compound	space group	case	theory	remark	result	observed
Ba3NiO4	R-3c	H substituting for O (next to 1 Ni), 1 in 16	DFT (PBEsol)	doubtful	calculated widest gap in the density of states around E_F 0.558 eV	-
CuPS3	No. 136	Si_P defect, 1 out of 8	PBEsol+D3(BJ)	-	calculated widest gap in the density of states around E_F 1.178 eV; calculated occupied-unoccupied gap 0.000 eV	undoped CuPS3 (P42/mnm): band gap 2.2 eV (298 K, UV-vis diffuse reflectance)
MgCd3Te4	No. 38	As_Te defect (next to 2 Cd and 2 Mg), 1 out of 16	DFT (r2SCAN)	-	calculated widest gap in the density of states around E_F 1.509 eV; calculated occupied-unoccupied gap 0.000 eV	-
ε-indium(II) selenide	-	Cr_In defect (site 1 of 2), x_Cr = 6.25%	hybrid DFT (HSE06)	-	calculated widest gap in the density of states around E_F 0.227 eV; calculated occupied-unoccupied gap 0.000 eV; total magnetization of the cell 3 μ_B; maximum local spin moment 3.546 μ_B	undoped InSe (P-6m2): band gap 1.31 eV (4 K, near-band-edge photoluminescence peak)
Ba2CuSi2O7	No. 113	Cl_O defect (site 1 of 3), 1 out of 28	DFT (PBEsol)	-	calculated widest gap in the density of states around E_F 1.922 eV; calculated occupied-unoccupied gap 0.000 eV	-
InGaAl2P4	No. 17	-	TASK	-	calculated widest gap in the density of states around E_F 2.384 eV; calculated occupied-unoccupied gap 2.384 eV	-
CdZn2O3	No. 6	N_O defect (site 4 of 6), x_N = 4.17%	DD-r2SCANH	-	calculated widest gap in the density of states around E_F 1.901 eV; calculated occupied-unoccupied gap 1.901 eV; total magnetization of the cell 1 μ_B; maximum local spin moment 0.652 μ_B	-
YTaN2O	Pmc21	Sc substituting for Y (next to 6 N and 2 O), 1 in 8	hybrid DFT (HSE06)	-	calculated widest gap in the density of states around E_F 2.509 eV; calculated occupied-unoccupied gap 2.509 eV	undoped YTaN2O (alloy, Pnma): band gap 2.1 eV (diffuse reflectance)
Ti3GeO8	No. 3	-	WC	-	calculated widest gap in the density of states around E_F 2.165 eV; calculated occupied-unoccupied gap 2.165 eV	-
Ga7AlP4As4	No. 156	Ge_As defect (site 4 of 4), 1 out of 12	DFT-LDA	-	calculated widest gap in the density of states around E_F 0.485 eV; calculated occupied-unoccupied gap 0.000 eV	-
BiSb5Te9	No. 156	-	SCAN0	-	calculated widest gap in the density of states around E_F 1.010 eV; calculated occupied-unoccupied gap 1.010 eV	-
In2Al2As3Sb	No. 25	P_As defect (site 3 of 3), 1 out of 12	HSEsol	-	calculated widest gap in the density of states around E_F 0.967 eV; calculated occupied-unoccupied gap 0.967 eV	-
La2Te3MoO12	Pnma	Sb substituting for Te (6-fold site), 1 in 12	hybrid DFT (HSE06)	-	calculated widest gap in the density of states around E_F 2.034 eV; calculated occupied-unoccupied gap 1.692 eV; total magnetization of the cell 1 μ_B	-
manganomanganic oxide	No. 88	-	AM05	-	calculated widest gap in the density of states around E_F 0.207 eV; calculated occupied-unoccupied gap 0.207 eV	-
WMoTe4	-	Nb_W defect in a sheet, 1 out of 6	DFT (r2SCAN)	-	calculated widest gap in the density of states around E_F 1.059 eV; calculated occupied-unoccupied gap 0.000 eV	-
cupric selenate	No. 2	-	DFT-LDA	doubtful	calculated widest gap in the density of states around E_F 1.436 eV; calculated occupied-unoccupied gap 0.429 eV	-
RbAgZnSe2	C2/m	-	SCAN+rVV10	-	calculated widest gap in the density of states around E_F 1.877 eV; calculated occupied-unoccupied gap 1.877 eV	-
Ag2BiInS4	No. 31	Cl_S defect (site 2 of 3), x_Cl = 12.5%	r2SCAN+D3(BJ)	-	calculated widest gap in the density of states around E_F 1.011 eV; calculated occupied-unoccupied gap 0.000 eV	-
KHgTlTe	F-43m	As substituting for Te, 1 in 8	DFT (PBEsol)	-	calculated widest gap in the density of states around E_F 0.803 eV; calculated occupied-unoccupied gap 0.000 eV	-
Rb2LiTiCl6	No. 164	neutral Ti_i defect, 30 atoms per supercell	DFT (PBEsol)	-	calculated widest gap in the density of states around E_F 2.415 eV; calculated occupied-unoccupied gap 0.017 eV	-
LuBi3O6	No. 148	-	hybrid DFT (HSE06)	-	calculated widest gap in the density of states around E_F 3.591 eV; calculated occupied-unoccupied gap 3.591 eV	-
ZnGa2GeO6	No. 164	neutral V_O defect (next to 3 Ga), 40 atoms per supercell	hybrid DFT (HSE06)	-	calculated widest gap in the density of states around E_F 1.035 eV; calculated occupied-unoccupied gap 1.035 eV	-
HgZnSeTe	P1	neutral Se vacancy (next to 2 Hg and 2 Zn), 32-atom cell	DFT-LDA	-	calculated widest gap in the density of states around E_F 0.712 eV; calculated occupied-unoccupied gap 0.712 eV	-
Pb5Cd2Se2Te5	No. 8	Br_Te defect (site 2 of 5), 1 out of 15	hybrid DFT (HSE06)	-	calculated widest gap in the density of states around E_F 0.705 eV; calculated occupied-unoccupied gap 0.000 eV	-